WCo2Ni in P4/mmm, no. 123, +2.4% uniaxial strain along [001]; SevenNet-0 (machine-learned potential); average volume per atom: 11.8 Å³/atom
PbAg2GeO4 in I222, no. 23, at 16 GPa; SevenNet-0 (machine-learned potential); average volume per atom: 13.3 Å³/atom
Fe2Co2Si in R-3m, no. 166; PET-OMat-S (machine-learned potential); average volume per atom: 11.1 Å³/atom
YSi3 in Pm-3m, no. 221; GAM; average volume per atom: 14.7 Å³/atom
L12 NbCo3, +0.8% uniaxial strain along [001]; N12; average volume per atom: 11.6 Å³/atom
manganese sulfide (MnS) in P63/mmc, no. 194; DFT (r2SCAN) (remark: not the ground state; doubtful); average volume per atom: 18.0 Å³/atom; vs measured: MnS (F-43m): volume 21.95 Å³/atom (diffraction)
HgPb2Sn2Te5 in R3m; DFT (r2SCAN); average volume per atom: 32.6 Å³/atom
Ni3PtCu in R3m, no. 160, at 2.5 GPa; EAM (force field); average volume per atom: 11.6 Å³/atom
MgZnC in F-43m, no. 216; DFT-PBEsol; average volume per atom: 12.0 Å³/atom
Cu9In2Ge in P4/mmm, no. 123, +2% biaxial strain in the (110) plane; DFT (r2SCAN); average volume per atom: 13.6 Å³/atom
Sr4Zn in I4/mmm, -1.2% biaxial strain in the (100) plane; PET-OMAD-S (machine-learned potential); average volume per atom: 41.0 Å³/atom
ordered Cs0.5Na1.5S in P-4m2, no. 115; DFT-PBEsol; average volume per atom: 28.6 Å³/atom
B8 beryllium selenide, at 6 GPa; hybrid DFT (HSE06); average volume per atom: 13.8 Å³/atom
CoNiIn2 in P3m1, no. 156; rSCAN (remark: doubtful: it relaxed to a cell whose proportions differ from the given one's by over 8%); average volume per atom: 17.7 Å³/atom
MnCo2Ir2ZnGa2 in P4mm, no. 99; hybrid DFT (HSE06) (remark: doubtful); average volume per atom: 13.2 Å³/atom
carbon dioxide (CO2) in Pbcn, no. 60; PET-OMat-S+D3(BJ) (machine-learned potential); average volume per atom: 15.4 Å³/atom; vs measured: CO2 (Pa-3): volume 14.82 Å³/atom (150 K, diffraction)
C5H6O2 in P21/c, no. 14, at 4.5 GPa; BEEF-vdW; average volume per atom: 7.7 Å³/atom; vs measured: C5H6O2 (P21/c) at ambient pressure: volume 9.14 Å³/atom (163 K, diffraction)
HfMn2As2 in I4/mmm, -1% biaxial strain in the (110) plane; DFT-PBEsol; average volume per atom: 14.4 Å³/atom
Cu4ZnCdSn2S8 in C2; PET-OMat-S (machine-learned potential); average volume per atom: 21.0 Å³/atom
NbCo4Mo5 in P4/mmm, no. 123; DFT-PBEsol (remark: doubtful: the cells may be in different spin or electronic states, so their differences needn't come from the stated change); average volume per atom: 13.5 Å³/atom
Sn6Ge7Pb3 in Pm, no. 6, at 2 GPa; PET-OMAD-S (machine-learned potential); average volume per atom: 29.1 Å³/atom
MgZrZn in P4/nmm, no. 129; PET-MAD-S 1.6 (machine-learned potential) (remark: doubtful: it relaxed to a cell whose proportions differ from the given one's by over 8%); average volume per atom: 19.7 Å³/atom
scheelite-type BaWO4 in I41/a, -1% biaxial strain in the (100) plane; DFT-PBEsol; average volume per atom: 16.4 Å³/atom
K5AgO2Se in P4/mmm, no. 123, +1% uniaxial strain along [001]; DFT (r2SCAN); average volume per atom: 28.5 Å³/atom
Mg2RuH6 in Fm-3m, no. 225, at 3 GPa; DFT-PBEsol; average volume per atom: 7.6 Å³/atom
Ta4RuCo7 in P2/m, no. 10; SevenNet-0 (machine-learned potential); average volume per atom: 13.1 Å³/atom
Ba2LuRuO6 in Fm-3m, started as P-1; SOGGA (remark: not the ground state); average volume per atom: 13.8 Å³/atom; vs measured: volume 14.15 Å³/atom (diffraction)
In2S2Se in R-3m, no. 166; r2SCAN+D3(BJ); average volume per atom: 23.3 Å³/atom
Mg2CrN3 in C2/c; PET-OMat-S (machine-learned potential); average volume per atom: 11.3 Å³/atom
Sn3Br4I2 in P-3m1, no. 164; rev-vdW-DF2; average volume per atom: 36.4 Å³/atom
SrCd2H6 in C2/m, no. 12; DFT-PBEsol; average volume per atom: 15.8 Å³/atom
B-tantalum pentoxide, -1% biaxial strain in the (100) plane; DFT (r2SCAN); average volume per atom: 11.9 Å³/atom; vs measured: unstrained Ta2O5 (Pmmm): volume 12.73 Å³/atom (diffraction)